Simulation summary

Within PBE, tetragonal CrBaO2 (space group P4/mmm) is found to have a largest local magnetic moment (spin contribution) of 2.821 μB.
Cs3Mn2VO8 (space group P-3m1) was studied in r2SCAN, where its largest local magnetic moment (spin contribution) equals 1.910 μB.
Within PBE+U, Cs2RbCo3F9 (space group P63/mmc) is found to have a largest local magnetic moment (spin contribution) of 2.820 μB.
Within PBE+U, orthorhombic CrKAsO4 (space group Pna2_1) is found to have a largest local magnetic moment (spin contribution) of 3.720 μB.
Within PW91, cubic IrSrBa2O6 (space group Fm-3m) is found to have a largest local magnetic moment (spin contribution) of 1.449 μB.
NiPS3 (space group C2/m) (+3% uniaxial strain along [100]) was studied in r2SCAN (remark: not the ground state), where its largest local magnetic moment (spin contribution) equals 1.374 μB. Measurements on unstrained NiPS3 (monoclinic layered honeycomb, C2/m) find an ordered moment of 1.05 μB (for Ni, quoted from earlier experiment).
Within PBE, Zr5FeSn3 (space group P63/mcm) is found to have a largest local magnetic moment (spin contribution) of 0.000 μB.
Within PBE, rhombohedral ZnIr6V2Nb4 (space group R-3m) is found to have a largest local magnetic moment (spin contribution) of 0.000 μB.
Within rev-vdW-DF2, monoclinic MnPS3 (space group C2/m) (+1.8% shear strain between [010] and [100]) is found to have a largest local magnetic moment (spin contribution) of 4.155 μB, an energy difference ΔE with respect to the unstrained lattice of 0.657 meV per atom and a σ_shear of 0.595 GPa. Experiment gives unstrained MnPS3 (monoclinic layered, antiferromagnetic, C2/m) an ordered moment of 4.43 μB (for Mn, neutron powder diffraction).
Cs2NiP2 (space group Cmcm) was studied in PBE, where its largest local magnetic moment (spin contribution) equals 0.000 μB.
Within PBE+D3(BJ), orthorhombic MnO2 (space group Pnnm) (remark: not the ground state) is found to have a largest local magnetic moment (spin contribution) of 2.728 μB and an energy per atom referenced to the Pnma structure of -1.99 meV per atom. In the lab, MnO2 (rutile, P42/mnm) shows an ordered moment of 2.34 μB (for Mn, neutron scattering).
Within PBE+U, rutile MnF2 (space group P42/mnm) is found to have a largest local magnetic moment (spin contribution) of 4.551 μB. When it is measured, the ordered moment is 5 μB (rutile, for Mn).